Calculated properties

Task: estimate the HSE06 result for lithium thulium oxide (I4_1/amd) (remark: 4f levels left out).
Answer: calculated band gap 6.01 eV

Task: estimate the r²SCAN+rVV10 result for PuOF2 (Cmc2_1).
Answer: average volume per atom 11.8 Å^3/atom

Q: What does HSE06 give for nickel indium sulfide (P-3m1)?
A: The calculated minimum direct band gap is 1.72 eV.

Q: What does r2SCAN give for Li3TeF (Pm-3m)?
A: The E_form is -1.91 eV atom⁻¹.

Q: What does HSE06+D3 give for WICl2 (Amm2)?
A: The calculated band gap is 2.18 eV.

Task: estimate the PBE result for B2 TiOs (Pm-3m).
Answer: bulk elastic modulus 248 GPa

Task: estimate the r²SCAN+U result for Rb2MoBr4 (P4/mmm).
Answer: site magnetic moment (max.) 2.90 μ_B, saturation magnetisation μ_0M_s 0.00 T and ferromagnetic stabilization energy relative to the lowest competing magnetic order -34 meV per magnetic atom

Task: estimate the r2SCAN result for Co9Se8 (P1).
Answer: average volume per atom 19.2 Å^3/atom

Q: What does r2SCAN give for BaAg2SnS4 (I-42m)?
A: The calculated minimum direct band gap is 1.61 eV.

Q: What does r2SCAN give for EuNi3Cu2 (P6/mmm)?
A: The average volume per atom is 14.1 Å^3/atom.

Q: What does HSEsol give for CsSr3GeCl3 (Pm-3m)?
A: The calculated band gap is 0.53 eV.

Q: What does r2SCAN give for MnP2O7 (P2_1)?
A: The net magnetization is 0.00 μB per atom.

Q: What does r2SCAN give for CsCl-type CoBe (NSP calculation)?
A: The bulk elastic modulus is 216 GPa.

Task: estimate the r²SCAN+rVV10 result for KCuZrSe3 (Cmcm).
Answer: calculated band gap 0.49 eV
Experimentally, it has a band gap of 0.9 eV (powder, diffuse reflectance).

Q: What does r²SCANh give for LaCoO2 (R-3m)?
A: The site magnetic moment (max.) is 1.81 μ_B, the saturation magnetisation μ_0M_s is 0.00 T and the ferromagnetic stabilization energy relative to the lowest competing magnetic order is -10 meV per magnetic atom.

Task: estimate the PBE result for Sm2O2Te (I4/mmm).
Answer: average volume per atom 20.7 Å^3/atom
In experiments on Sm2O2Te (I4/mmm), the volume is 20.23 Å³/atom (diffraction).

Task: estimate the PBE result for LiSr4B3N6 (Im-3m).
Answer: net magnetization 0.00 μB per atom

Task: estimate the HSE06 result for aluminum arsenate (I4_1md).
Answer: calculated minimum direct band gap 2.90 eV

Task: estimate the PBE result for V7S8 (P-3m1).
Answer: site magnetic moment (max.) 1.39 μ_B, saturation magnetisation μ_0M_s 0.06 T and magnitude of the spin polarisation P at the Fermi energy 4 %

Task: estimate the r²SCAN+U result for Y2NiFeO6 (P2_1/c) (remark: the magnetic order is undecided).
Answer: net magnetization 0.60 μB per atom

Q: What does r2SCAN give for Ti2NbPb (P42/mmc)?
A: The site magnetic moment (max.) is 0.72 μ_B, the saturation magnetisation μ_0M_s is 0.32 T, the magnitude of the spin polarisation P at the Fermi energy is 9 % and the ferromagnetic stabilization energy relative to the lowest competing magnetic order is 0.9 meV per magnetic atom.

Q: What does r2SCAN give for Ba3Si2B6O16 (P-1)?
A: The calculated minimum direct band gap is 6.00 eV.

Q: What does r²SCAN+rVV10 give for Y2CBr2 (R-3m)?
A: The average volume per atom is 23.6 Å^3/atom.

Task: estimate the HSE06 result for CaCu2S2 (P-3m1).
Answer: E_form -1.10 eV atom⁻¹

Task: estimate the r²SCAN+U result for ordered K0.2Na0.8F (C2/m).
Answer: density 2.79 g/cm³ and signed distance to the hull of all other phases (positive above) 34 meV per atom

Q: What does r2SCAN give for Fe4Rh (I4/m)?
A: The average volume per atom is 12.4 Å^3/atom.

Q: What does r2SCAN give for trirutile iron tellurate?
A: The site magnetic moment (max.) is 3.90 μ_B, the saturation magnetisation μ_0M_s is 0.00 T and the ferromagnetic stabilization energy relative to the lowest competing magnetic order is -128 meV per magnetic atom.
In experiments on it, the ordered moment is 4.19 μB (powder, for Fe, 4.2 K, neutron diffraction).

Q: What does r2SCAN give for RbNaV2O6 (P-1)?
A: The calculated minimum direct band gap is 3.38 eV.

Q: What does HSE06 give for Fr2AgBi (Cmcm)?
A: The calculated minimum direct band gap is 0.96 eV.

Q: What does r2SCAN give for Ti2GeO6 (C2)?
A: The E_form is -2.68 eV atom⁻¹.

Q: What does HSEsol give for KAlTe2 (C2/c)?
A: The E_form is -0.92 eV atom⁻¹.

Q: What does r2SCAN give for Mg3Pd (P6_3/mmc)?
A: The average volume per atom is 19.4 Å^3/atom.
Experimentally, Mg3Pd (P63cm) has a volume of 19.39 Å³/atom (293 K, diffraction).